With HSE06, we obtain for tetragonal MnS (P42/mnm, #136) (at 7.5 GPa) a largest local magnetic moment (spin contribution) of 3.995 μ_B. Experiment gives MnS (α, Fm-3m) at ambient pressure an ordered moment of 5 μB (for Mn, 4.2 K).
With HSE06, we obtain for rhombohedral NiV2MoO6 (R3, #146) (remark: not the ground state) a largest local magnetic moment (spin contribution) of 1.812 μ_B.
With r²SCAN, we obtain for trigonal CsMnOsO6 (P312, #149) a largest local magnetic moment (spin contribution) of 2.785 μ_B.
Calculations on Sr2MnNbO6 (I4/m) with r²SCAN yield a largest local magnetic moment (spin contribution) of 3.641 μ_B, a median optical excitation energy of 5.837 eV and a total energy with respect to the Fm-3m structure of -16.60 meV per atom.
With HSE06, we obtain for cubic Rb2UBr6 (Fm-3m, #225) a largest local magnetic moment (spin contribution) of 1.946 μ_B.
With LDA, we obtain for trigonal Cs2ReF6 (P-3m1, #164) a largest local magnetic moment (spin contribution) of 1.375 μ_B.
Calculations on tetragonal Ba2ScFeO6 (P4/mmm, #123) (P4/mmm order with 67% unlike pairs) with HSE06 yield a largest local magnetic moment (spin contribution) of 3.193 μ_B.
Calculations on trigonal VMo3S7Se (P3m1, #156) with HSE06+D3(BJ) yield a largest local magnetic moment (spin contribution) of 1.029 μ_B.
Calculations on double perovskite La2NiPtO6 (spins alternating (001) planes) with BEEF-vdW yield a largest local magnetic moment (spin contribution) of 1.459 μ_B.
Calculations on monoclinic CsTiSe2 (C2/c, #15) (-3% biaxial strain in the (100) plane, other dimensions held) with MGGAC yield a largest local magnetic moment (spin contribution) of 0.906 μ_B.
Calculations on trigonal Cd2Mn2SeTe3 (P3m1, #156) with HSE06 yield a largest local magnetic moment (spin contribution) of 4.555 μ_B.
With HSE06, we obtain for C10H22MnN4O16P4 (P-1) (at 7.5 GPa) a largest local magnetic moment (spin contribution) of 4.362 μ_B.
With HSE06, we obtain for tetragonal Pr2Zr2O5S2 (I4/mmm, #139) a largest local magnetic moment (spin contribution) of 1.902 μ_B.
With r²SCAN, we obtain for rhombohedral BaOsF6 (R-3, #148) a largest local magnetic moment (spin contribution) of 1.214 μ_B.
Calculations on cubic CuCr4AlSe8 (F-43m, #216) with mBJ yield a largest local magnetic moment (spin contribution) of 2.849 μ_B.
With PBEsol, we obtain for rhombohedral MnZrO3 (R3c, #161) (+1.5% biaxial strain in the (0001) plane, other dimensions held) a largest local magnetic moment (spin contribution) of 4.327 μ_B, a ΔE vs. the undeformed cell of 6.198 meV per atom and a mean biaxial stress (tension positive) of 5.885 GPa.
Calculations on MnNiTe2O8 (P-3m1) with mTASK yield a largest local magnetic moment (spin contribution) of 3.265 μ_B.
Calculations on monoclinic CsFeI2Br (C2/m, #12) (spins parallel) with r²SCAN yield a largest local magnetic moment (spin contribution) of 3.408 μ_B.
With MS-PBEl, we obtain for stannite Ag2CoSnS4 a largest local magnetic moment (spin contribution) of 2.392 μ_B.
Calculations on Sr2NiWO6 (I4/m) (+2% uniaxial strain along [001]) with LDA+U yield a largest local magnetic moment (spin contribution) of 1.782 μ_B. Experimentally, Sr2NiWO6 (I4/m) has an ordered moment of 1.9 μB (for Ni, give or take 0.2, at 1.5 K, by neutron diffraction, on a powder).
Calculations on Na6CrFeSi2C2O14 (Pm) with MN12-SX (remark: not the ground state) yield a largest local magnetic moment (spin contribution) of 4.305 μ_B.
With HSE12, we obtain for double perovskite Ba2LuRuO6 (started as P-1) (remark: not the ground state) a largest local magnetic moment (spin contribution) of 2.194 μ_B. As measured, it has an ordered moment of 2.06 μB (powder, for Ru, neutron diffraction).
Calculations on orthorhombic PVO4 (Cmcm, #63) (spins up-down-up-down) with PBEsol yield a largest local magnetic moment (spin contribution) of 1.793 μ_B and a total energy difference ΔE relative to the FM-initialised state of -17.16 meV per V atom. Experimentally, PVO4 (Cmcm) has an ordered moment of 0.8 μB (for V, 2 K, neutron powder diffraction).
With PBEsol, we obtain for tetragonal CoFe3Ni4 (P4/mmm, #123) (+4.5% shear strain between [100] and [001]) a largest local magnetic moment (spin contribution) of 2.508 μ_B and a shear stress of 6.611 GPa.